Calculated properties

rev-vdW-DF2 predicts that ReW2NbS8 [Pmm2, orthorhombic] has a formation energy of -0.9 eV per atom.

PBE gives Cu2H [C2/m, monoclinic] a formation energy of 0.1 eV per atom.

r2SCAN gives Zn2CdPb [F-43m] (remark: doubtful) a volume of 22 Å³ per atom.

WC gives HfGeO4 [P-4m2, tetragonal] (remark: doubtful) a hole mass (harmonic mean over directions) of 1.669 m_e.

PBE gives HYO2 [Pmn21] a computed smallest direct gap of 4.980 eV.

GW (G0W0@LDA) predicts that hexagonal diamond Si (+1% biaxial strain in the (10-10) plane) has a computed smallest direct gap of 1.503 eV. In the lab, unstrained Si (Fd-3m) shows a smallest direct gap of 3.5 eV (approximate value).

PBE+D3(BJ) gives NbSSe [P63mc] a density of 5.631 g/cm³, a mean distance to the nearest neighbour of 2.507 Å, a lattice constant a of 3.361 Å, a lattice constant c of 12.30 Å and a mean distance from the Nb site to its 6 nearest neighbours of 2.531 Å.

GW (G0W0@PBEsol) predicts that NbCsO3 [Amm2, orthorhombic] has a computed smallest direct gap of 6.416 eV.

PET-OMAD-S (machine-learned potential) gives In2Cd3Pt3 [Pmm2, orthorhombic] a shear modulus (Hill average) of 27.05 GPa and a Young's modulus (Hill average) of 75.48 GPa.

PBE gives SiC [P63/mmc, hexagonal] a density of states within about 0.2 eV of the Fermi level of 0.111 states/eV per atom.

PBEsol gives AlNa3GeSe [Ima2, orthorhombic] a volume of 25 Å³ per atom.

PBEsol gives hexagonal InN (remark: without LO-TO splitting) a highest zone-center phonon of 560 cm⁻¹. Experiment gives InN (F-43m) a highest zone-centre phonon of 457 cm⁻¹ (film, Raman scattering).

PBE gives ZnCd3Se2Te2 [P3m1, trigonal] (-4.5% uniaxial strain along [0001], other dimensions held) a lowest optical phonon at the zone centre (negative if imaginary) of 18.03 cm⁻¹.

LDA gives wurtzite MgS a hole mass (harmonic mean over directions) of 0.653 m_e.

PBE gives FeO [I-4m2, tetragonal] a magnetic moment of 0.0 μB per atom.

PBEsol gives EuGe2-type CaSi2 [P-3m1] (remark: without LO-TO splitting) a highest zone-center phonon of 433 cm⁻¹. In the lab, CaSi2 (layered Zintl phase, R-3m) shows a highest zone-centre phonon of 415 cm⁻¹ (powder, Raman spectroscopy).

rVV10 predicts that LuYAg6 [R-3m] (remark: doubtful: it includes the strain energy of another functional's geometry) has a formation energy of -0.2 eV per atom.

PBE0@PBE gives HfZr3O8 [P-4m2] a computed smallest direct gap of 6.893 eV.

SevenNet-0+D3(BJ) (machine-learned potential) gives GeSiN2O [Cc, monoclinic] a volume of 13 Å³ per atom.

WC predicts that AgTe2Se [I4/mmm, tetragonal] (-1.5% uniaxial strain along [001]) (remark: doubtful) has a density of states within about 0.2 eV of the Fermi level of 0.538 states/eV per atom and an energy relative to the unstrained cell of 1.419 meV/atom.

PBE predicts that WSiAs [P4/nmm, tetragonal] (on the lattice of TaSiAs) has a mean distance to the nearest neighbour of 2.600 Å and a mean distance from the W site to its 9 nearest neighbours of 2.696 Å.

PBEsol predicts that CoIrRu [P3m1, trigonal] (-0.75% biaxial strain in the (0001) plane) has a volume of 13 Å³ per atom.

GFN1-xTB (tight binding) predicts that SnSi2 [I-4m2, tetragonal] (+1.6% biaxial strain in the (110) plane) (remark: without LO-TO splitting) has a highest zone-center phonon of 431 cm⁻¹.

PBE gives PbGeO2 [Cmc21, orthorhombic] a density of 7.414 g/cm³, a mean distance to the nearest neighbour of 1.990 Å, a lattice constant a of 4.956 Å, a lattice constant b of 5.132 Å, a lattice constant c of 10.98 Å and a mean distance from the Pb site to its 5 nearest neighbours of 2.559 Å.

LDA predicts that Ni5Pt2Fe [P4/mmm, tetragonal] (+1.5% biaxial strain in the (001) plane) has a magnetic moment of 0.8 μB per atom.

WC predicts that VWZr2N4 [Cm, monoclinic] (remark: doubtful: it includes the strain energy of another functional's geometry) has a formation energy of -1.1 eV per atom.

PBE gives SnAl6ZnN8 [Pm, monoclinic] a lowest optical phonon at the zone centre (negative if imaginary) of 144.7 cm⁻¹.

vdW-DF-C09 gives WZrHf2C4 [C2/m, monoclinic] a density of states within about 0.2 eV of the Fermi level of 0.305 states/eV per atom.

PBE+D3(BJ) predicts that TeSe5 [C2, monoclinic] has a volume of 25 Å³ per atom.

PBE gives Be3AlPBi2 [P-6m2] (at 8 GPa) a volume of 18 Å³ per atom.

PET-OMat-S (machine-learned potential) gives Co3Mo3Ta2 [Amm2, orthorhombic] a volume of 15 Å³ per atom.

PET-OMat-S (machine-learned potential) gives GaIn2NAs2 [Imm2, orthorhombic] a bulk modulus of 65 GPa.